Compound & Space group & Case & Functional & Remark & Result & experiment \\
\hline
Zn2SSe & P3m1 & (11-20) surface, 3.9 Å film & HSE06@PBE & - & electron affinity 2.89 eV & - \\
tetragonal LaC$_{2}$(001) surface & - & t$_{film}$ = 13.1 Å & PBE & - & work function 3.95 eV & - \\
2H-SiC & P6$_{3}$mc, hexagonal & neutral silicon vacancy, supercell of 36 atoms, under carbon-rich conditions & r2SCAN & - & defect formation energy 7.19 eV & - \\
graphite (C) & P63/mmc & sheet, 3 layers & MS2 & doubtful & work function 4.09 eV & C (graphene, P63/mmc): work function = 4.34 eV (monolayer, film) \\
ordered Hf$_{0.5}$Zr$_{0.5}$C & R$\bar{3}$m, rhombohedral & neutral carbon vacancy (next to 6 Zr), 32-atom supercell, referenced to the pure elements & PET-OMat-S (machine-learned potential) & - & defect formation energy 1.31 eV & - \\
hexagonal-diamond Ge & P63/mmc & (10-10) surface, 10.4 Å film, hydrogen-capped & HSE06 & - & calculated smallest direct gap 1.414 eV & - \\
ordered Al$_{3}$Si$_{0.5}$Ge$_{0.5}$ & P$\bar{6}$m2, hexagonal & zinc dopant on a germanium site, 25% Zn doping & r2SCAN & - & density of states within about 0.4 eV of the Fermi level 0.400 states/eV per atom & - \\
MnP-type ZrTe & Pnma & (100) surface, 3.7 Å film & PBE & - & surface energy 1.20 J/m² & - \\